First-principles data

MgTiSe$_{3}$ (R$\bar{3}$) by r2SCAN meta-GGA → hole mass (harmonic mean over directions) 0.359 m_e
Ti4SnN2O (P-6m2) by PET-OMat-S (machine-learned potential) → volume 12.1 Å³/atom
brownmillerite-type Sr$_{2}$In$_{2}$O$_{5}$ by MACE-MPA-0 (machine-learned potential) → volume 16.2 Å³/atom; vs experimental value: volume 15.46 Å³/atom (diffraction)
AgHfZn4 (P6/mmm) by r2SCAN meta-GGA → resistivity times mean free path, ρλ (along c) 8.743 10⁻¹⁶ Ω m²
BaSr$_{3}$Cl$_{4}$I$_{4}$ (I4mm) by HSE06 hybrid DFT (remark: doubtful) → hole mass (harmonic mean over directions) 0.631 m_e
AgGa3 (P4/mmm) by DFT (PBEsol) (remark: doubtful) → mean Fermi velocity 10.14 10⁵ m/s
enargite-type copper thiophosphate, +1.6% biaxial strain parallel to (001) by PBEsol+D3(BJ) → computed smallest direct gap 1.006 eV
TiSn$_{2}$S$_{5}$Se (P3m1) by rVV10 → formation energy -0.74 eV/atom
Sc$_{2}$GaS (C2/m) by OFR2 → density of states within about 0.4 eV of the Fermi level 0.394 states/eV per atom
SnHfSi2O8 (C2/m) by DFT (PBEsol) (remark: without LO-TO splitting) → highest zone-center phonon frequency 842 cm-1
Ta2Ti3N5 (P-6m2) by DFT (PBEsol) → volume 10.0 Å³/atom
Cs2TeBr4I2 (C2/m) by HSEsol → computed band gap 2.07 eV; vs experimental value: Cs2TeBr4I2 (alloy, Fm-3m): optical gap 1.73 eV (300 K, UV-visible absorption onset)